## Nb2Se in #129
LDA (VWN) results
calculated band gap: 0.0 eV

## B2AsSb in P-4m2
PBEsol results
remark: without LO-TO splitting
top optical phonon: 674 cm-1

## HgPtCl6 in C2/m, +1.5% uniaxial strain along [001]
r2SCAN+D3(BJ) results
lowest optical phonon at the zone centre (negative if imaginary): 48.12 cm⁻¹

## Pt2AuZn3 in P4/mmm
PBEsol results
phonon-limited resistivity at 300 K: 7 μΩ cm

## TiGe in #62, in the ZrGe lattice
BLYP results
density of states within about 0.2 eV of the Fermi level: 0.512 states/eV per atom

## Pd2Cu2Zn in I4/mmm
r2SCAN results
energy of formation: -0.3 eV/atom

## Ca4TeSI2 in P2/m
r2SCAN results
lowest optical phonon at the zone centre (negative if imaginary): 56.17 cm⁻¹

## MgRhZn in #189
PBEsol results
density of states within about 0.2 eV of the Fermi level: 0.354 states/eV per atom
shear modulus (Hill average): 25.71 GPa
Young's modulus (Hill average): 71.65 GPa
elastic constant C11: 138.4 GPa
elastic constant C12: 92.89 GPa
elastic constant C13: 101.9 GPa

## Cu2TiP2 in #164, in the Cu2HfP2 lattice
vdW-DF3-opt2 results
density of states within about 0.2 eV of the Fermi level: 0.239 states/eV per atom

## HfTaNbC3 in #44, [100] axis strained uniaxially by -0.5%
HSE06 results
calculated band gap: 0.0 eV

## Sn5Si3 in P-43m
LDA results
calculated band gap: 0.0 eV

## SbAs3O4F4 in #1
SevenNet-l3i5+D3(BJ) (machine-learned potential) results
volume: 17 Å³/atom

## Sn7S5SeTe in R3m
PBE0 results
volume: 27 Å³/atom

## Ti5Ru in P4/mmm
PBEsol results
phonon-limited resistivity at 300 K: 60 μΩ cm

## zinc-blende CdTe in F-43m
PET-OMat-S (machine-learned potential) results
volume: 36 Å³/atom
measured: volume = 34.01 Å³/atom (diffraction)

## LiMnSb in P4/nmm
r2SCAN results
remark: not the ground state; doubtful; without LO-TO splitting
top optical phonon: 304 cm-1

## Ag2CdO4 in I41/a
PET-OMat-S+D3(BJ) (machine-learned potential) results
lowest optical phonon at the zone centre (negative if imaginary): 86.68 cm⁻¹
mean lattice thermal conductivity at 300 K: 6.252 W/(m K)
lattice thermal conductivity across the c axis at 300 K: 6.761 W/(m K)
lattice thermal conductivity along the c axis at 300 K: 5.234 W/(m K)
mean lattice thermal conductivity at 300 K with a single isotope of each element: 6.309 W/(m K)

## HfTiSi in #139
PBEsol results
energy of formation: -0.8 eV/atom

## ordered Mg0.25Zn0.75S in #215
r2SCAN results
lattice constant a: 5.454 Å
density: 3.569 g/cm³
mean distance to the nearest neighbour: 2.353 Å

## Zr3TiC in Pm-3m
r2SCAN+D3(BJ) results
volume: 19 Å³/atom

## α-PbO2-type SnO2 in Pbcn, +1.8% shear strain between [010] and [100]
PBEsol results
lowest optical phonon at the zone centre (negative if imaginary): 135.4 cm⁻¹

## Na2InYI6 in #146
HSE06 results
density: 3.979 g/cm³
mean distance to the nearest neighbour: 3.113 Å
lattice constant a: 8.098 Å
lattice constant c: 22.29 Å
mean distance from the Y site to its 6 nearest neighbours: 3.041 Å

## triclinic double perovskite Sr2MgMoO6
PBE0-1/3 results
calculated band gap: 5.1 eV
measured: optical gap = 2.7 eV (at room temperature, from the onset of optical absorption)

## CuAl3As2Se2 in P-4m2
LDA results
energy of formation: -0.5 eV/atom